First-principles data

compound & space group & system & theory & remark & result & experiment \\
\hline
L12 MnNi3 & #221 & +0.8% biaxial strain in the (001) plane & DFT (LDA) & - & net magnetization 1.08 μB/atom & unstrained MnNi3 (Cu3Au type (L1_2), Pm-3m): saturation moment per atom = 1.02 μB \\
Sc2Ni2Si & #71 & - & HSE12s & without LO-TO splitting & highest optical phonon frequency at Γ 369 cm⁻¹ & - \\
Pt6Ge2Si & P-62m & - & DFT-r2SCAN & - & calculated E_gap 0.00 eV & - \\
LaGaAl & #187 & - & PET-OMat-S (machine-learned potential) & - & average volume per atom 24.7 Å3/atom & - \\
SiP & #160 & +3% uniaxial strain along [1-100] & M06-SX & - & calculated E_g (direct) 2.265 eV & unstrained SiP (Cmc21): band gap = 1.71 eV \\
TaRh & P4/mmm & - & DFT-r2SCAN & - & E_form -0.50 eV/atom & - \\
PtNi2Co3 & P4/mmm & - & MACE-MPA-0 (machine-learned potential) & without LO-TO splitting & highest optical phonon frequency at Γ 233 cm⁻¹ & - \\
high-pressure clinoenstatite (MgSiO3) & - & at 4 GPa & DFT-PBEsol & - & calculated E_g (direct) 4.867 eV & MgSiO3 (enstatite, Pbca) at ambient pressure: band gap = 8.8 eV (300 K, normal-incidence specular reflectance) \\
RuPt2Li & #123 & - & PET-OMAD-S (machine-learned potential) & - & E_form -0.17 eV/atom & - \\
CuZn3Te4 & #215 & -2% biaxial strain in the (110) plane & DFT-r2SCAN & - & density ρ 5.934 g/cm^3; mean nearest-neighbour (NN) spacing 2.568 Å; shortest Te nearest-neighbour distance 2.538 Å; d_max from Te to its first coordination shell 2.623 Å; out-of-plane strain normal to (110) 1.850 % & - \\
Mg2Sc6N & #225 & - & HISS & - & VRH Poisson's ratio 0.200; polycrystalline longitudinal sound velocity 6.770 km s⁻¹; transverse sound velocity v_t of the polycrystalline aggregate 4.147 km s⁻¹; elastic-constant Debye temperature T_D 492.5 K & - \\
ordered K0.5Na0.5O3At & #146 & - & DFT-PBEsol & - & K_0 49 GPa & - \\